Simulation summary

Within GW (G0W0 from PBEsol), GaN in P63/mmc is found to have a computed smallest direct gap of 2.051 eV. In experiments on GaN (P63mc), the band gap is 3.5 eV (bulk).
Within PBEsol, ZrTi₂N₃ in I4/mmm, No. 139 ((001)-plane biaxial strain: -1%) is found to have a strain normal to the (001) plane of 0.431 %.
Within PBEsol, tetragonal LiH₂N (-4.5% (110) biaxial strain, out-of-plane dimension fixed) is found to have a lowest optical phonon at the zone centre (negative if imaginary) of 101.3 cm⁻¹, a mean electronic relative permittivity of 2.925 and a long-wavelength refractive index (mean over directions) of 1.710.
InGaAs₂ in Cm, No. 8 (-3% (001) biaxial strain, out-of-plane dimension fixed) was studied in PBEsol (remark: doubtful), where its energy relative to the unstrained cell equals 22.77 meV/atom.
Co2InSn in P4mm (at 4 GPa) was studied in LDA, where its computed band gap equals 0.00 eV.
Within PBE, SrTiO3 in Pm-3m (on the lattice of SrFeO3) is found to have a computed band gap of 2.03 eV. Experimentally, unstrained SrTiO3 (Pm-3m) has a band gap of 3.2 eV (bulk).
Within r2SCAN, vacancy-ordered double perovskite Cs₂TeCl₆ is found to have a computed band gap of 2.89 eV. As measured, it has an optical gap of 3.15 eV (powder, 300 K, UV-vis absorption).
Within PBEsol, MgCdZn₂O₄ in P3m1, No. 156 ((112̄0)-plane biaxial strain: -1%) is found to have a hole mass (harmonic mean over directions) of 0.620 m_e, an energy relative to the unstrained cell of 1.393 meV/atom and a mean in-plane stress, positive in tension of -1.557 GPa.
Within PET-MAD-S 1.6 (machine-learned potential), Li₂Ca₄ZnCd in R3̄m, No. 166 ((0001)-plane biaxial strain: +3%) is found to have a volume of 29.0 Å³/atom.
Co₃Ni₅Si₈ in Pm, No. 6 (under uniaxial strain of +1% in the [001] direction) was studied in PBE, where its lattice constant a equals 5.271 Å, its lattice constant b equals 3.124 Å, its lattice constant c equals 11.71 Å, its density equals 5.986 g/cm³, its mean distance to the nearest neighbour equals 2.286 Å and its shortest distance from Co to its first shell of neighbours equals 2.259 Å.
Within PBEsol, GaAlN₂ in Pm, No. 6 ((010)-plane biaxial strain: +1.2%) is found to have a longest distance from Ga to its first shell of neighbours of 1.975 Å and a strain normal to the (010) plane of -0.714 %.
rock-salt NaCl in Fm-3m was studied in HSE06@PBE, where its computed band gap equals 6.28 eV. Measurements on it find a band gap of 8.6 eV (NaCl structure).
A freestanding sheet of VPd₅Br₂ was studied in PBEsol, where its magnetic moment equals 0.12 μB/atom.
YTaS4 in C2/c was studied in r2SCAN, where its computed band gap equals 0.84 eV.
Within PBEsol, MgAlGaO₄ in Imma, No. 74 is found to have a formation energy of -2.66 eV/atom.
Ba₂BiTaO₆ in P4/mmm, No. 123 was studied in PBE, where its lattice constant a equals 4.321 Å, its lattice constant c equals 8.697 Å, its density equals 7.779 g/cm³, its mean distance to the nearest neighbour equals 2.271 Å, its shortest distance from O to its first shell of neighbours equals 1.936 Å and its longest distance from O to its first shell of neighbours equals 2.160 Å.